Calculated properties

DFT-LDA gives InBN2 in P-6m2 a volume of 11.0 Å³/atom.
MACE-MPA-0 (machine-learned potential) gives In5GaN6 in Cm a volume of 15.3 Å³/atom.
MACE-MPA-0 (machine-learned potential) gives monoclinic ordered In0.25Ga0.25Al0.5Sb in #6 a volume of 31.4 Å³/atom.
DFT-LDA gives monoclinic ordered Mg0.25Zn0.75O in #9 a volume of 11.4 Å³/atom.
PET-OMat-S (machine-learned potential) gives hexagonal Ba3N in #193 (uniaxial strain ε = +0.5% along [0001]) a volume of 45.9 Å³/atom.
DFT-LDA gives kesterite-type copper zinc tin selenide a volume of 22.1 Å³/atom. Experimentally, Cu2ZnSnSe4 (I-42m) has a volume of 22.93 Å³/atom (diffraction).
r2SCAN meta-GGA gives orthorhombic MoTa5N6 in #25 a volume of 10.7 Å³/atom.
DFT (PBEsol) predicts that Ba2Fe4P3Br3 in Amm2 (+3% uniaxial strain along [100]) has a volume of 22.2 Å³/atom.
DFT (PBE) gives monoclinic Sn2Co2Ag3Pd in #6 a volume of 16.8 Å³/atom.
DFT (PBE) predicts that β-silver tetraiodomercurate(II) (under biaxial strain of +1.2% in the (001) plane) has a volume of 40.7 Å³/atom. Experiment gives unstrained Ag2HgI4 (I-4) a volume of 36.01 Å³/atom (diffraction).
MACE-MPA-0 (machine-learned potential) gives tetragonal SnTi2Sr3O9 in #123 (uniaxial strain ε = -0.8% along [001]) a volume of 12.7 Å³/atom.
SevenNet-l3i5 (machine-learned potential) gives MgFe2O4 in I41/amd (remark: doubtful) a volume of 11.1 Å³/atom. In the lab, MgFe2O4 (P4122) shows a volume of 9.98 Å³/atom (diffraction).